- NdAlO3 (R-3c): r2SCAN+D4 volume 10.5 Å³ per atom [experiment: volume 10.69 Å³/atom (diffraction)]
- orthorhombic perovskite TmFeO3: B3LYP volume 11.2 Å³ per atom [experiment: volume 11.10 Å³/atom (diffraction)]
- chalcopyrite CuGaS2: revPBE+D3 volume 18.2 Å³ per atom [experiment: volume 18.72 Å³/atom (diffraction)]
- Pb (Fm-3m): SCAN volume 30.7 Å³ per atom [experiment: volume 30.32 Å³/atom (diffraction)]
- tetragonal BaC2 (I4/mmm): optB86b-vdW volume 22.5 Å³ per atom
- rock-salt LaTe (Fm-3m): r2SCAN+D3 volume 33.6 Å³ per atom [experiment: volume 33.32 Å³/atom (diffraction)]
- B1 CaS: revPBE volume 24.0 Å³ per atom [experiment: volume 23.03 Å³/atom (diffraction)]
- B2 NiAl (Pm-3m): optB86b-vdW volume 11.9 Å³ per atom [experiment: volume 11.96 Å³/atom (diffraction)]
- hexagonal close-packed Re: vdW-DF2 volume 15.9 Å³ per atom [experiment: volume 14.71 Å³/atom (diffraction)]
- HoN (holmium nitride) (Fm-3m): MS2 volume 14.1 Å³ per atom [experiment: volume 14.47 Å³/atom (diffraction)]
- AgInTe2 (silver indium telluride) (I-42d): revTPSS volume 33.8 Å³ per atom [experiment: volume 33.02 Å³/atom (diffraction)]
- B11 TiAu (P4/nmm): BEEF-vdW volume 17.4 Å³ per atom [experiment: TiAu (Pm-3m): volume 17.23 Å³/atom (diffraction)]
- L12 YPd3 (Pm-3m): DFT (LDA) volume 16.2 Å³ per atom [experiment: volume 16.89 Å³/atom (diffraction)]
- Fe3Si (iron silicide) (Fm-3m): HSEsol volume 11.4 Å³ per atom [experiment: volume 11.24 Å³/atom (diffraction)]
- Mn2ZnAs2 (P-3m1): B3LYP volume 21.2 Å³ per atom [experiment: volume 19.13 Å³/atom (diffraction)]
- CeRu2Si2 (cerium ruthenium silicide) (I4/mmm): DFT-PBEsol volume 16.6 Å³ per atom [experiment: volume 17.15 Å³/atom (diffraction)]
- hexagonal MnPtGa: r2SCAN+D4 volume 14.9 Å³ per atom [experiment: volume 15.08 Å³/atom (diffraction)]
- CaC2-type LuC2 (I4/mmm): optB86b-vdW volume 12.6 Å³ per atom
- TmNi2B2C (I4/mmm): vdW-DF3-opt2 volume 10.5 Å³ per atom
- Li2In2SiS6 (Cc): BEEF-vdW volume 23.0 Å³ per atom [experiment: volume 21.87 Å³/atom (296 K, diffraction)]
- HoAu2 (I4/mmm): r2SCAN+D3 volume 20.1 Å³ per atom [experiment: volume 20.15 Å³/atom (diffraction)]
- rock-salt MgS (Fm-3m): RPBE volume 18.4 Å³ per atom [experiment: volume 17.61 Å³/atom (diffraction)]
- rock-salt LiF: vdW-DF-cx volume 8.3 Å³ per atom [experiment: volume 8.17 Å³/atom (diffraction)]
- alpha-BeCl2: MACE-MPA-0 (a learned potential that was trained on PBE), at its own relaxed structure and not DFT's volume 28.9 Å³ per atom [experiment: volume 22.58 Å³/atom (diffraction)]